DFT results

Within LAK, RuGe (Pm-3m) is found to have a mean atomic volume of 14 Å³ per atom.
Within HSE06+BSE, K2Mg2Si2O7 (P-31m) (pressurized to 4.5 GPa) is found to have a refractive index at 589 nm including excitonic effects of 1.752.
CuMgZnAlS4 (I-4) was studied in DFT (PBEsol), where its harmonic mean of the directional hole effective masses equals 0.783 mₑ, its GH equals 28.59 GPa, its aggregate Young's modulus Y (VRH) equals 76.37 GPa, its maximum zone-centre vibrational frequency of the computational cell equals 422.8 cm^-1, its mixing energy relative to CuZn2AlS4 and CuMg2AlS4 in the I-42m structure equals 1.174 meV atom⁻¹ and its VRH Poisson's ratio equals 0.336.
Al3As2Sb (P3m1) was studied in PET-MAD-S 1.6 (machine-learned potential), where its mean atomic volume equals 25 Å³ per atom.
Within MACE-MPA-0 (machine-learned potential), ordered GeS0.75Se0.25 (P4/mmm) is found to have a mean atomic volume of 21 Å³ per atom.
K2Cu2SeS (C2/m) was studied in vdW-DF-cx (remark: doubtful: it includes the strain energy of another functional's geometry), where its mixing energy relative to KCuSe and KCuS in the P63/mmc structure equals 1.833 meV atom⁻¹.
LaY2In (P4/mmm) was studied in DFT (PBEsol), where its DOS near EF (about ±0.2 eV) equals 0.983 states/eV per atom, its mean magnitude of the group velocity on the Fermi surface equals 2.878 10⁵ m/s, its GH equals 27.80 GPa, its aggregate Young's modulus Y (VRH) equals 68.28 GPa, its elastic stiffness c11 equals 75.60 GPa and its elastic stiffness c12 equals 18.13 GPa.
BaSrSn2S4 (P2/m) was studied in DFT (PBEsol), where its E_form equals -1.3 eV atom⁻¹.
Within mTASK, MoMn2O6 (P-31m) is found to have a DOS near EF (about ±0.2 eV) of 0.190 states/eV per atom, a spin polarization near the Fermi level of 100 % and a largest single-site spin moment (m_max) of 3.587 Bohr magnetons.
Within HISS+SOC, MgZr3N (Pm-3m) (on the lattice of MgTi3N) is found to have a DOS near EF (about ±0.2 eV) of 0.246 states/eV per atom.
LiYS2 (I-42d) was studied in r2SCAN+rVV10, where its E_form equals -1.9 eV atom⁻¹.
CdS (P3121) was studied in Stillinger-Weber (force field), where its mean atomic volume equals 24 Å³ per atom. In experiments on CdS (F-43m), the volume is 24.81 Å³/atom (diffraction).
ordered In0.5Ga0.5Bi (Pmm2) was studied in DFT (PBEsol), where its DOS near EF (about ±0.2 eV) equals 0.472 states/eV per atom.
Mg2Sn4Te2SSe3 (Cm) was studied in MACE-MPA-0 (machine-learned potential), where its mean atomic volume equals 27 Å³ per atom.
BaSr2In3Sn3H3 (R3) was studied in DFT (PBEsol) (remark: doubtful), where its static k value equals 26.
Y2MnRe3Al4C2 (Fmmm) (in the Y2MnFe3Al4C2 lattice) was studied in DFT (r2SCAN) (remark: without LO-TO splitting), where its highest Γ-point phonon frequency equals 1073 cm^-1.
BaVNiP2 (I-4m2) was studied in DFT (PBEsol), where its magnetic moment per atom equals 0.2 Bohr magnetons per atom.
Heusler Rh2CuSn was studied in SCAN, where its DOS near EF (about ±0.2 eV) equals 0.377 states/eV per atom and its mean magnitude of the group velocity on the Fermi surface equals 5.448 10⁵ m/s.
Within DFT (r2SCAN), NaO2F2 (C2/m) is found to have an E_form of -1.1 eV atom⁻¹.
Within HISS, CSe2 (Cmce) is found to have a computed E_gap of 3.4 eV.
Within DFT (r2SCAN), CdInGaSe2Te2 (C2) is found to have a mean atomic volume of 31 Å³ per atom.
AlGe2Sb (I-42d) (+1.6% biaxial (001) strain at constant perpendicular cell length) was studied in CHGNet 0.3.0 (machine-learned potential) (remark: doubtful: it relaxed to a cell whose proportions differ from the given one's by over 8%), where its strain energy equals 4.892 meV atom⁻¹ and its average in-plane normal stress (+ tensile, − compressive) equals 1.764 GPa.
Within DFT (PBEsol), C11b Cr2Al ((110)-plane biaxial strain: -1.6%) is found to have a DOS near EF (about ±0.2 eV) of 0.834 states/eV per atom, a mean magnitude of the group velocity on the Fermi surface of 2.764 10⁵ m/s, a strain energy of 8.096 meV atom⁻¹ and an average in-plane normal stress (+ tensile, − compressive) of -6.841 GPa.
ErSi2 (P6/mmm) was studied in hybrid DFT (HSE06) (remark: not the ground state; doubtful), where its mean atomic volume equals 19 Å³ per atom.